We ran PET-MAD-S 1.6 (machine-learned potential) on HfTi3Si2Ge2 (Pm) (remark: without LO-TO splitting) and found that its highest optical phonon frequency at Γ is 436 1/cm.
When C14H8N2Se3 (Pca2_1) (under 4 GPa) is calculated with r²SCAN+D3(BJ), the CBM effective mass is 2.33 m₀.
We ran HSE06 on Ga3B3As4P2 (P3m1) and found that its theoretical minimum vertical band gap is 0.862 eV.
When the barium aluminum titanium oxide BaAl2TiO6 (R-3) (constrained to the BaAl2HfO6 lattice) is calculated with TASK, the energy at which optical absorption first reaches 10 per micrometre is 4.204 eV, the optical reflectance for 589 nm light is 8.413 %, the refractive index at 589 nm is 1.817, the k at 589 nm is 0.000, the refractive index at 193 nm is 1.987 and the k at 193 nm is 0.278.
When the hafnium titanium oxide HfTiO4 (P-4m2) is calculated with PBEsol, the theoretical energy band gap is 2.4 eV. In experiments on HfTiO4 (orthorhombic, Pbcn), the optical gap is 3.42 eV (film, annealed, indirect allowed transition, XPS Hf:Ti 0.38:0.62, optical absorption).
We ran PET-OMat-S+D3(BJ) (machine-learned potential) on Mg2SnZnSe4 (C2/m) (remark: without LO-TO splitting) and found that its highest optical phonon frequency at Γ is 254 1/cm.
We ran PET-OMat-S+D3(BJ) (machine-learned potential) on parawollastonite-type CdSiO3 and found that its average volume per atom is 13 Å3/atom. Experiment gives it a volume of 12.62 Å³/atom (293 K, diffraction).
We ran r²SCAN on the yttrium scandium zinc nitride YSc2ZnN (P4/mmm) (remark: without LO-TO splitting) and found that its highest optical phonon frequency at Γ is 452 1/cm.
When intermetallic Ir3RhCo6 (P3m1) is calculated with r²SCAN, the total magnetic moment per atom is 1.3 μ_B/atom.
We ran PBEsol on MgAlInSiO6 (R3) and found that its CBM effective mass is 0.35 m₀.
When intermetallic CoMn3 (P4/nmm) is calculated with HSE06 (remark: doubtful: the cell isn't fully relaxed), the average volume per atom is 16 Å3/atom.
When the rubidium sodium copper phosphide RbNaCuP (P2_1/m) is calculated with mBJ, the hole effective mass mh* harmonically averaged over directions is 0.807 m₀.
When zircon-type LuPO4 is calculated with DD-PBE0, the energy at which optical absorption first reaches 10 per micrometre is 9.736 eV, the optical reflectance for 589 nm light is 6.629 %, the refractive index at 589 nm is 1.694, the k at 589 nm is 0.000, the refractive index at 193 nm is 1.817 and the k at 193 nm is 0.000. In the lab, it shows a refractive index of 1.855 (at 589 nm, along c).
We ran PET-OMat-S (machine-learned potential) on GeO2 (Pa-3) and found that its bulk elastic modulus is 231 GPa. Experimentally, GeO2 (rutile, P42/mnm) has a bulk modulus of 258 GPa (K' assumed 7).
We ran PET-OMat-S (machine-learned potential) on Mn2Co5Pt (P4mm) and found that its lowest Γ-point phonon frequency excluding acoustic modes (imaginary reported as negative) is 71.74 1/cm.
When intermetallic Pd2NiSn (P4/mmm) is calculated with PET-OMat-S (machine-learned potential), the C44 is 67.38 GPa, the Poisson's ratio (Hill) is 0.329, the longitudinal wave velocity of the polycrystalline aggregate is 4.649 km/s, the S-wave velocity of the polycrystalline material is 2.347 km/s and the elastic Debye temperature θD is 315.1 K.
When the hafnium ruthenium germanide Hf3Ru4Ge4 (Immm) is calculated with PBEsol, the average volume per atom is 16 Å3/atom.
When intermetallic Gd2Ag2In (P4/mbm) is calculated with r²SCAN (remark: without LO-TO splitting), the highest optical phonon frequency at Γ is 161 1/cm.
When Ga8P3Sb5 (P3m1) is calculated with r²SCAN, the ΔHf is -0.2 eV per atom.
When the cadmium mercury telluride CdHg3Te4 (I-42m) (-2% biaxial strain parallel to (100)) is calculated with r²SCAN, the strain energy Es is 3.373 meV/atom and the ⟨σ∥⟩ (tension positive) is -0.787 GPa.
When intermetallic W2MoCo (R-3m) is calculated with BEEF-vdW, the total magnetic moment per atom is 0.2 μ_B/atom.
We ran r²SCAN on the strontium molybdenum oxide SrMoO4 (C2/c) (constrained to the HgMoO4 lattice) and found that its hole effective mass mh* harmonically averaged over directions is 1.718 m₀.
When the silver gold zinc oxide Ag3AuZn2O8 (P-1) is calculated with MACE-MPA-0 (machine-learned potential), the bulk elastic modulus is 91 GPa.
We ran PBEsol on AlB4N5 (I-4m2) (-1.5% biaxial strain in the (100) plane) and found that its strain energy Es is 8.558 meV/atom and its ⟨σ∥⟩ (tension positive) is -13.83 GPa.